Simulation summary

We ran HSE06@PBE on PbCaHf2O6 (lead calcium hafnium oxide) (P4/mmm) (at 3 GPa) and found that its calculated smallest valence-to-conduction band gap at the same k-point is 4.642 eV. When BAlP2 (P-4m2) (+4.5% shear strain between [110] and [001]) is calculated with HSE06@PBE, the calculated smallest valence-to-conduction band gap at the same k-point is 1.411 eV. We ran RPBE on InAl2GaPAs3 (Pm) (+1.5% biaxial strain in the (001) plane) and found that its calculated smallest valence-to-conduction band gap at the same k-point is 1.117 eV. We ran PBE0@PBE on GaAl2N3 (gallium aluminum nitride) (P3m1) (+1% biaxial strain in the (0001) plane) and found that its calculated smallest valence-to-conduction band gap at the same k-point is 4.911 eV. When GaAl2N3 (alloy, P63mc) is measured, the band gap is 4.87 eV (film, optical transmittance and reflectance). We ran PBE0@PBE on ordered W0.5Mo0.5S2 (P-3m1) (-3% biaxial strain in the (0001) plane) and found that its calculated smallest valence-to-conduction band gap at the same k-point is 3.346 eV. Experiment gives unstrained W0.5Mo0.5S2 (alloy, P63/mmc) a smallest direct gap of 1.85 eV (photoluminescence). When perovskite CdCsF3 (+2% biaxial strain in the (001) plane) is calculated with GLLB-SC, the calculated smallest valence-to-conduction band gap at the same k-point is 7.302 eV. When cubic CaF2 (-2% biaxial strain in the (001) plane) is calculated with r2SCAN, the calculated smallest valence-to-conduction band gap at the same k-point is 8.381 eV. In experiments on unstrained CaF2 (Fm-3m), the smallest direct gap is 12.1 eV (far-UV reflectance). We ran HSE06 on ordered Hf0.25Zr0.75O2 (P-42m) (-1% biaxial strain in the (110) plane) and found that its calculated smallest valence-to-conduction band gap at the same k-point is 5.863 eV. We ran PBEsol on BaSrZr2O6 (Fm-3m) (at 16 GPa) and found that its calculated smallest valence-to-conduction band gap at the same k-point is 3.393 eV. When defect chalcopyrite CdIn2Te4 (I-4) (+1.6% uniaxial strain along [001]) is calculated with PBEsol, the calculated smallest valence-to-conduction band gap at the same k-point is 0.770 eV. Experimentally, unstrained CdIn2Te4 (I-4) has a smallest direct gap of 1.25 eV. When ordered Sc0.5Al0.5N (P-6m2) is calculated with PBE, the calculated smallest valence-to-conduction band gap at the same k-point is 1.712 eV. We ran PBE on a two-dimensional crystal of Sb2Se2Te (+2.25% uniaxial strain in its plane, at right angles to a shortest lattice vector, other dimensions held) and found that its calculated smallest valence-to-conduction band gap at the same k-point is 0.976 eV. We ran HSEsol on Mg2GeSiN4 (Pc) (+1.5% shear strain between [100] and [010]) and found that its calculated smallest valence-to-conduction band gap at the same k-point is 5.050 eV. We ran HSE06 on NaBiF2Br2 (P4mm) and found that its calculated smallest valence-to-conduction band gap at the same k-point is 2.424 eV. We ran HSE06 on ordered Sn0.25Si0.75 (P-4m2) (+2% biaxial strain in the (110) plane) and found that its calculated smallest valence-to-conduction band gap at the same k-point is 1.012 eV. When B20 FeSi is calculated with revPBE, the calculated smallest valence-to-conduction band gap at the same k-point is 0.185 eV. Experiment gives it a smallest direct gap of 0.07 eV (cubic FeSi (B20), single crystal, 7 K, spectroscopic ellipsometry).